We ran GFN1-xTB (tight binding) on InGaAl2P4 (Amm2) (+1% biaxial strain in the (001) plane, other dimensions held) and found that its energy relative to the unstrained cell is 2.190 meV/atom and its mean in-plane stress, positive in tension is 1.507 GPa.
When LuMn2Si2 (I4/mmm) is calculated with GGA-PBEsol, the density is 7.751 g/cm³, the mean distance to the nearest neighbour is 2.445 Å, the lattice constant a is 3.793 Å, the lattice constant c is 10.16 Å and the mean distance from the Lu site to its 16 nearest neighbours is 3.054 Å.
We ran r²SCAN on hexagonal Hf4SnC2Se (P-6m2, #187) and found that its calculated band gap is 0.00 eV.
We ran HSEsol on cubic PtPdSi (F-43m, #216) and found that its calculated band gap is 0.00 eV.
When MgFeNi2C (P4/mmm) is calculated with MACE-MPA-0 (machine-learned potential), the bulk modulus is 149 GPa.
When α-cobalt (P63/mmc, #194) (+1.5% [1-100]/[0001] shear strain) is calculated with LDA, the density of states within about 0.2 eV of the Fermi level is 0.821 states/eV per atom, the mean Fermi velocity is 3.623 10⁵ m/s, the spin polarisation near the Fermi level is -63.61 %, the largest spin moment on one atom is 1.605 μB, the energy relative to the unstrained cell is 0.843 meV/atom and the shear stress is 1.786 GPa. Experiment gives unstrained Co (P63/mmc) an ordered moment of 1.71 μB (powder, for Co).
When monoclinic Ag3PdNi (P2/m, #10) is calculated with r²SCAN, the calculated band gap is 0.00 eV.
We ran MACE-MPA-0 (machine-learned potential) on SrGaB2O6 (R-3) and found that its bulk modulus is 104 GPa.